compound, space group, case, theory, remark, calculated band gap Eg [eV], experimental value
hexaiodobenzene (C6I6), P2_1/c, -, HSE06+D3, -, 2.1, -
SnHf2S4Se2, P3m1, -, HSE06+D3, -, 1.3, -
CdCo3Ca2, R-3m, uud state, DFT (LDA), -, 0.0, -
AgScCa2Te4, P2/m, -, DFT (r2SCAN), -, 0.4, -
CoLiCs2C6N6, Fm-3m, -, WC, -, 4.2, -
Ti3Si4C7, R3m, -, hybrid DFT (HSE06), -, 1.5, -
SnFeMnV, F-43m, -, hybrid DFT (HSE06), doubtful, 0.9, -
hcp Fe, P63/mmc, +2.4% shear strain between [11-20] and [1-100], MN12-SX, -, 0.0, "unstrained Fe (phase not stated): band gap 0 eV (a metal, no gap)"
Ga2AuAgSe4, C2, -, DFT (r2SCAN), -, 0.2, -
Mo3Pt2Cu3, R32, -, r²SCAN-L, -, 0.0, -
Bi2MnO6, P-31m, -, HSEsol, not the ground state, 0.0, -
Mg3Y4Co2, P2/m, +0.75% uniaxial strain along [100], DFT (r2SCAN), -, 0.0, -
4H-silver, -, "ε_[0001] = -1%, uniaxial", revTPSS, -, 0.0, "unstrained Ag (Fm-3m): band gap 0 eV (a metal, no gap)"
AlTi5ZrAs2, Amm2, with the lattice vectors of Hf5ZrAlAs2, rev-vdW-DF2, -, 0.0, -
C8H2Cl4O4, C2/m, P = 4.5 GPa, GW (G₀W₀@PBEsol), -, 5.2, -
carbon disulfide (CS2), Cmce, ε_biax = +1.5% in the (010) plane, rVV10, -, 2.7, -